Calculated properties

Within DFT-r2SCAN, the (110) surface of Ti2MnIn (space group Fm-3m) is found to have a surface energy of 1.21 J/m2.

Within DFT-r2SCAN, rhombohedral MgAl2RuO6 (space group R-3, #148) is found to have a volume of 9.4 Å³/atom.

orthorhombic Ba4CoFeN4 (space group Pnma, #62) was studied in DFT-r2SCAN, where its calculated least direct gap equals 0.21 eV.

Mg3Fe9O16 (space group I-42d) was studied in r²SCAN+U, where its largest atomic moment equals 4.03 μB, its magnetisation equals 1.38 T and its lead of parallel spins over the best other order equals -34 meV per magnetic atom.

Within DFT-r2SCAN, monoclinic Pd3InSi4 (space group C2/m, #12) is found to have a net magnetic moment of 0.00 μB/atom.

orthorhombic Hf2GeN4 (space group Fddd, #70) was studied in DFT-r2SCAN, where its volume equals 12.2 Å³/atom.

Within DFT-HSE06, cubic TeO3 (tellurium trioxide) (space group Fd-3m, #227) is found to have a calculated band gap of 2.18 eV. Measurements on TeO3 (VF3-type rhombohedral (phase I, beta-TeO3), R-3c) find a band gap of 3.25 eV (powder).

monoclinic BaY2WTe6 (space group Pm, #6) was studied in DFT-r2SCAN, where its density equals 5.81 g/cm³, its energy above competing phases equals 82 meV/atom, its cohesive energy equals 4.44 eV/atom and its states at Fermi level equals 0.20 per eV per atom.

orthorhombic Cr2P (dichromium phosphide) (space group Pnnm, #58) was studied in DFT-r2SCAN, where its density equals 5.62 g/cm³, its energy above competing phases equals 77 meV/atom, its cohesive energy equals 3.78 eV/atom and its states at Fermi level equals 0.49 per eV per atom.

orthorhombic Mg2ZnTe3 (space group Cmc21, #36) (light: 450, lifetime: 1, gap: HSE06, bands: semilocal) was studied in HSE06, with r²SCAN's spin-orbit correction, where its calculated band gap in the cell equals 2.70 eV.

AgAlI4 (space group I-4) was studied in DFT-HSE06, where its calculated least direct gap equals 4.19 eV.

Within DFT-r2SCAN, orthorhombic La3Mn2N5 (space group Immm, #71) is found to have a magnetisation μ0M in r2SCAN of 0.00 T.

orthorhombic Sr4CoN3 (space group Cmmm, #65) was studied in DFT-r2SCAN, where its density equals 4.33 g/cm³, its energy above competing phases equals 95 meV/atom and its cohesive energy equals 3.88 eV/atom.

Within r²SCAN+D4, the (011) surface of TeS2 (space group P2/c) is found to have a surface energy of 0.20 J/m2.

trigonal MoPt3P5 (space group P3m1, #156) was studied in r²SCAN+rVV10 (remark: the magnetic order is undecided), where its net magnetic moment equals 0.11 μB/atom.

W2Mo2Mn (space group P4/nmm) was studied in DFT-r2SCAN, where its volume equals 15.6 Å³/atom.

Within r²SCAN+rVV10, monoclinic ZrTiWO7 (space group P21/c, #14) is found to have a calculated band gap of 2.95 eV.

Within DFT-r2SCAN, monoclinic Mg3MoN4 (space group C2, #5) is found to have an energy above competing phases of 110 meV/atom.

Within DFT-r2SCAN, the Heusler Fe2TiGa (111) surface is found to have a surface energy of 1.91 J/m2.

Within DFT-r2SCAN, monoclinic Co6C9H14Se6 (space group Cm, #8) is found to have a volume of 13.2 Å³/atom.

Within DFT-r2SCAN, the (110) surface of LaCoGe2 (space group Cmcm) is found to have a surface energy of 1.17 J/m2.

Within r²SCAN+U, 2H-CuFeO2 (space group P63/mmc) is found to have a net magnetic moment of 0.00 μB/atom. When CuFeO2 (delafossite, rhombohedral, R-3m) is measured, the saturation moment per atom is 1.25 μB (powder, in a saturating field, 8 K, pulsed-field magnetization).

triclinic Cu7MgRh6O14 (space group P-1, #2) was studied in DFT-r2SCAN, where its formation energy equals -0.87 eV/atom.

rhombohedral LuZrO3F (space group R-3m, #166) was studied in AFQMC on the volume (with the RPA's size correction and r²SCAN's curve), where its volume by AFQMC equals 11.74 Å³ per atom.

Within HSE06 fit to orders, Monte Carlo, orthorhombic BaCuO2 (barium cuprate) (space group Cmcm, #63) (transition: Néel) is found to have a Néel temperature by the fit to orders in HSE06 of 2 K.

Within DFT-r2SCAN, BiNbO4 (space group Cc) is found to have a volume of 18.2 Å³/atom. Experiment gives BiNbO4 (P-1) a volume of 13.55 Å³/atom (diffraction).

hexagonal MoF4 (molybdenum tetrafluoride) (space group P63/m, #176) was studied in r²SCAN+U+rVV10, where its formation energy equals -2.66 eV/atom.

Within r²SCAN+U, triclinic Cu2NiO3 (space group P-1, #2) is found to have a net magnetic moment of 0.00 μB/atom.

Within r²SCAN+rVV10, ScIn3S6 (space group R3) is found to have a formation energy of -1.10 eV/atom.

Within r²SCAN+rVV10, triclinic Nb2MoTe4 (space group P-1, #2) is found to have a formation energy of -0.36 eV/atom.

Within r²SCAN+rVV10, monoclinic BaTi2Se5 (space group P21/m, #11) is found to have a net magnetic moment of 0.00 μB/atom.

alpha-calcium fluoride was studied in DFT-HSE06, where its calculated band gap equals 9.45 eV. As measured, it has a band gap of 11.8 eV.